Computed values

* SnWO5 [No. 6], Ta substitutional on W (site 1 of 2), 1 of 4 replaced: r2SCAN net spin magnetic moment per cell 1 Bohr magnetons, max. atomic spin moment ms 0.170 Bohr magnetons
* ordered ZnSe0.5Te0.5(11-20) [No. 160], 8.4 Å slab: PW91 electron affinity (EA) 3.86 eV
* Hf2Zr2TiWN6 [No. 5]: PBE calculated energy gap 0.00 eV
* rock-salt AgCl [Fm-3m], neutral Cl vacancy, 32-atom cell, Ag-rich: PBE defect formation energy 0.65 eV
* As2Te3 [No. 12], atomically thin sheet, thickness of 4 layers: PET-OMAD-S+D3(BJ) (machine-learned potential) energy of cleavage 0.95 J/m²
* Si3C [No. 115]: BLYP D(E) averaged from about 0.4 eV below to about 0.4 eV above EF 0.091 states/eV per atom
* ZnSnO3(001) [No. 12], 5.9 Å slab: PBEsol calculated min. direct gap 2.075 eV; vs measured: bulk ZnSnO3 (R-3): band gap = 3.7 eV (powder, optical absorption)
* BAs [P63/mmc]: optB88-vdW (remark: doubtful: the gap is so narrow that the bands may be crossed or inverted) calculated min. direct gap 0.175 eV; vs measured: BAs (zinc blende, F-43m): smallest direct gap = 4.12 eV (300 K, spectroscopic ellipsometry)
* Ir2Al9 [P21/c], (001) surface, 4.4 Å film: RPBE (remark: doubtful: it includes the strain energy of another functional's geometry) E_surf 1.49 J/m²
* 1T-PtSe2 [No. 164], Bi substitutional on Se, doped at 1 in 18, biaxially strained by +1.6% in the (0001) plane: rSCAN D(E) averaged from about 0.4 eV below to about 0.4 eV above EF 0.225 states/eV per atom
* ordered Rb0.5Na0.5Ta2O6 [No. 216]: PBE formation energy from the elements -2.46 eV atom⁻¹
* ordered Sn0.25Si0.25Ge0.5(11-20) [No. 160], slab thickness 8.2 Å, H-passivated: PBEsol ionization potential (IP) 4.52 eV
* BSb [Fmm2], sheet, 3 layers: rev-vdW-DF2 (remark: doubtful: the cells may differ in a second way, such as a distortion that only some of them made, so their differences needn't come from the stated change) energy of cleavage 0.13 J/m²
* MgCdF4 [Cmmm]: HSE06@PBE calculated energy gap 6.25 eV
* NiSi2 [Fm-3m], Zn substituting for Ni, 6.25% Zn: RPBE (remark: doubtful) D(E) averaged from about 0.4 eV below to about 0.4 eV above EF 0.348 states/eV per atom
* Li3Al2GaO6 [No. 12]: HSE06@PBE calculated energy gap 7.04 eV
* ZrSnS4 [No. 164], Ti substitutional on Zr, 1 of 4 replaced: LDA energy of substitution 0.97 eV
* NaGaSiGeO6 [C2]: PBE (remark: doubtful: it includes the strain energy of another functional's geometry) energy relative to the composition-weighted average of NaGaSi2O6 and NaGaGe2O6 in their C2/c forms 6.388 meV atom⁻¹
* AlBN2 [No. 115], Zn substitutional on Al, 1 of 8 replaced: PBE+D3 max. atomic spin moment ms 0.178 Bohr magnetons
* BiSbTe3 [No. 11], atomically thin sheet, thickness 1 layer: PBE0@PBE electron affinity (EA) 3.77 eV
* ordered Cs0.5Rb0.5H [No. 123]: PBEsol orientationally averaged electronic relative permittivity εr,∞ 3.128, static refractive index n(0) averaged over directions 1.769
* rutile SnO2 [P42/mnm], (001) surface, 4.8 Å film: HSE06@PBE electron affinity (EA) 5.59 eV; vs measured: SnO2 (P42/mnm): electron affinity = 4.3 eV
* Bi3Se4 [No. 166], atomically thin sheet, thickness of 2 layers: PBE+D3(BJ) average nearest-neighbor distance 2.906 angstrom, thickness between the outermost atoms 22.48 angstrom, avg. interlayer spacing 12.47 angstrom
* ordered IrPdGe0.5Si0.5(11-20) [No. 156], 4.1 Å slab: PBE E_surf 1.56 J/m²
* D019 Ti3In(0001) [No. 194], 9.5 Å slab: PBEsol average nearest-neighbor distance 2.782 angstrom, slab thickness d between the centres of the outermost atoms 7.471 angstrom, separation of the closest pair of atoms 2.744 angstrom
* ordered Sc0.5In0.5N [No. 123]: PET-MAD-S 1.6 (machine-learned potential) G_Hill 125.2 GPa, Young's modulus (Voigt–Reuss–Hill average) 309.4 GPa, single-crystal elastic constant C11 391.2 GPa, single-crystal elastic constant C12 75.31 GPa, single-crystal elastic constant C13 125.0 GPa, single-crystal elastic constant C33 323.1 GPa
* gamma-LiAlO2(001), 7.8 Å slab: PBE calculated energy gap 3.82 eV
* SnGeSb2Te5 [Cm], (010) surface, 9.3 Å film: PBEsol (remark: doubtful: it includes the strain energy of another functional's geometry) E_surf 0.31 J/m²
* scheelite-type PbWO4(001), 9.2 Å slab: PET-OMat-S (machine-learned potential) E_surf 0.25 J/m²
* WSeTe [No. 186], atomically thin sheet, thickness of 2 layers: r²SCAN+D3(BJ) (remark: doubtful) electron affinity (EA) 4.67 eV
* Ba3Mn2O8 [No. 166], neutral O vacancy (5-fold site), 26-atom simulation cell, with respect to the elemental phases: r2SCAN defect formation energy 3.70 eV
* rhombohedral CsGeBr3 [R3m], (11-20) surface, 4.0 Å film: PBE E_surf 0.07 J/m²